Computed values

* rhombohedral LAO, biaxially strained by +0.8% in the (0001) plane: PET-OMat-S (machine-learned potential) E(ε) − E(0) 1.801 meV/atom, direction-averaged in-plane stress σ$_{ip}$ (positive for tension) 3.192 GPa
* NbHfSi$_{2}$C$_{4}$ (P3m1), uniaxially strained by +1.5% along [0001], zero transverse strain: PET-MAD-S 1.6 (machine-learned potential) E(ε) − E(0) 2.614 meV/atom, uniaxial stress (tension positive) 4.383 GPa
* ZnSe (zinc(II) selenide) (F-43m), cell parameters taken from ZnS: GGA-PBEsol B$_{0}$ 124 GPa [measured: unstrained ZnSe (zincblende, F-43m): bulk modulus = 64.7 GPa (low-temperature limit)]
* ZrSiC$_{2}$ (P6$_{3}$mc), biaxially strained by +2% in the (0001) plane: GGA-PBEsol E(ε) − E(0) 10.02 meV/atom, direction-averaged in-plane stress σ$_{ip}$ (positive for tension) 5.969 GPa
* TiW (Cmmm): r²SCAN DOS within ~0.2 eV of E$_{F}$ 1.312 states/eV per atom, ⟨v$_{F}$⟩ 4.155 10⁵ m/s
* VWSeTe$_{3}$ (P3m1), ε$_{biax}$ = +2.4% in the (0001) plane, all other strains zero: rev-vdW-DF2 total magnetic moment per atom 0.2 Bohr magnetons per atom
* ZnCu$_{5}$ (P-3m1), biaxially strained by -2.4% in the (11-20) plane: MACE-MPA-0 (machine-learned potential) atomic volume 12 Å3/atom
* In$_{2}$KCP (P4mm): PET-OMat-S (machine-learned potential) atomic volume 26 Å3/atom
* ε-bismuth(III) oxide: CHGNet 0.3.0 (machine-learned potential) (remark: doubtful: it relaxed to a cell whose proportions differ from the given one's by over 8%) atomic volume 17 Å3/atom [measured: volume = 17.62 Å³/atom (293 K, diffraction)]
* β-Al$_{2}$Ca$_{3}$N$_{4}$, ε_[001] = -2%, uniaxial: PET-OMat-S (machine-learned potential) E(ε) − E(0) 2.486 meV/atom, uniaxial stress (tension positive) -2.947 GPa
* CdI2-type hafnium diselenide: revTPSS (remark: doubtful: it includes the strain energy of another functional's geometry) formation energy per atom -1.4 eV per atom
* NiCo$_{2}$Fe$_{2}$ (I4mm): MACE-MPA-0 (machine-learned potential) (remark: without LO-TO splitting) ω$_{max}$(Γ) 216 1/cm
* WTe$_{2}$ (tungsten telluride), atomically thin sheet, in-plane strain: +1%, biaxial: GGA-PBEsol electron affinity 3.7 eV
* ZnCoK$_{2}$F$_{6}$ (P4/mmm): r²SCAN highest spin moment of any atom 2.720 μ_B
* fluorite-type CoSi2 (Fm-3m): GGA-PBE a 5.359 Å, crystallographic density D$_{x}$ 4.967 g/cc, average nearest-neighbor distance 2.321 Å, shortest Si nearest-neighbour distance 2.321 Å, d$_{max}$ from Si to its first coordination shell 2.321 Å [measured: a = 5.367 Å (CaF2 type (C1), X-ray diffraction), density = 4.95 g/cm³ (cubic)]
* SnCaS$_{2}$ (R-3m), cell parameters taken from CaPbS$_{2}$: rSCAN calculated band-gap energy 1.6 eV
* Mg2Pb (Fm-3m), +1.5% uniaxial strain along [001]: GGA-PBEsol crystallographic density D$_{x}$ 5.301 g/cc, average nearest-neighbor distance 2.964 Å, shortest Mg nearest-neighbour distance 2.964 Å, d$_{max}$ from Mg to its first coordination shell 2.964 Å, ⟨ε$_{⊥}$⟩ -0.419 % [measured: unstrained Mg2Pb (antifluorite, Fm-3m): density = 5.1 g/cm³]
* orthorhombic thallium(I) iodide: HSE06@PBE calculated band-gap energy 2.5 eV [measured: band gap = 2.79 eV]
* MoVNa$_{2}$O$_{4}$ (C2/m), biaxially strained by +1.5% in the (010) plane: GGA-PBEsol (remark: doubtful) atomic volume 10 Å3/atom
* matlockite (PbFCl) (P4/nmm), -1.5% biaxial strain in the (001) plane: GLLB-SC orientationally averaged effective hole mass (harmonic average) 1.001 m0
* PtTiTe$_{4}$ (P2/m), under an applied pressure of 4 GPa: PBE+D3(BJ) total magnetic moment per atom 0.0 Bohr magnetons per atom
* CuGeO$_{2}$ (P4/nmm): PBEsol+U atomic volume 14 Å3/atom
* AsB3O6 (C2): r²SCAN shortest As nearest-neighbour distance 1.771 Å, d$_{max}$ from As to its first coordination shell 1.771 Å
* Ca2PbO4 (Pbam): BLYP m$_{e}$* 0.39 m0